ZrSiO$_4$ [No. 4] (on the lattice of GeSiO4) was studied in SCAN, where its theoretical band-gap energy equals 5.55 eV. In the lab, unstrained ZrSiO4 (body-centred tetragonal, I41/amd) shows a band gap of 6.5 eV (approximate experimental value).
Within GFN1-xTB (tight binding), a two-dimensional (2D) nanosheet of Mo$_3$S$_4$Se$_2$ is found to have a direction-averaged hole mass m$_h$ (harmonic mean) of 1.360 m0.
Sn$_2$SSe$_3$ [No. 164] was studied in PBE+D3(BJ), where its cell volume per atom equals 24.8 Å³ per atom.
Cs2InBiBrCl5 [I4mm] (-1.5% uniaxial strain along [001]) was studied in PBE, where its theoretical band-gap energy equals 1.31 eV.
Within PET-OMat-S (machine-learned potential), Na4Mn4PAs3 [P4mm] is found to have a formation enthalpy of -0.36 eV atom⁻¹.
TaYO$_4$ [No. 115] was studied in r2SCAN (remark: doubtful: it includes the strain energy of another functional's geometry), where its formation enthalpy equals -3.36 eV atom⁻¹. Experiment gives TaYO4 (M' monoclinic, P2/c) a formation enthalpy of -2067 kJ/mol (powder, 298 K, oxide melt solution calorimetry with literature oxide enthalpies).
tausonite (TiSrO$_3$) (+1.6% uniaxial strain along [111]) was studied in PBE, where its cell volume per atom equals 12.4 Å³ per atom. Experimentally, unstrained TiSrO3 (Pm-3m) has a volume of 11.91 Å³/atom (diffraction).
Within MACE-MPA-0 (machine-learned potential), CoMnSb$_4$ [No. 10] (-1% uniaxial strain along [100]) is found to have an E(ε) − E(0) of 0.427 meV atom⁻¹ and a uniaxial stress (tension positive) of -0.625 GPa.